When CaPd3Sb [Imma, no. 74] is calculated with DFT (r2SCAN), the cell volume per atom is 19.8 Å3/atom.
We ran r²SCAN+rVV10 on RbNiP [P4/nmm, no. 129] and found that its cell volume per atom is 27.5 Å3/atom.
We ran r²SCAN+U on Zn2Fe3VO8 [C2/m, no. 12] and found that its cell volume per atom is 10.7 Å3/atom.
When Cs2SnOS2 [C2/m, no. 12] is calculated with r²SCAN+rVV10, the cell volume per atom is 32.7 Å3/atom.
When NiCu3 [P63/mmc, no. 194] is calculated with DFT (r2SCAN), the cell volume per atom is 11.2 Å3/atom.
We ran r²SCAN+rVV10 on YAlSe3 [Pm, no. 6] and found that its cell volume per atom is 31.0 Å3/atom.
When MgCu8Ga3 [P3m1, no. 156] is calculated with DFT (r2SCAN), the cell volume per atom is 13.2 Å3/atom.
When Mn2Co2Ni2InGa [P-4m2, no. 115] is calculated with DFT (r2SCAN), the cell volume per atom is 12.7 Å3/atom.
When CsKLiI3 [Cmcm] is calculated with r²SCAN+rVV10, the cell volume per atom is 42.4 Å3/atom.
We ran r²SCAN+U on Tl3Cu2CdF9 [C2, no. 5] and found that its cell volume per atom is 15.0 Å3/atom.
When Zn2(O2)F4 [Cm] is calculated with r²SCAN+rVV10, the cell volume per atom is 12.6 Å3/atom.
We ran DFT (r2SCAN) on TiRh3 [P63/mmc, no. 194] and found that its cell volume per atom is 14.0 Å3/atom. In experiments on TiRh3 (Pm-3m), the volume is 13.96 Å³/atom (diffraction).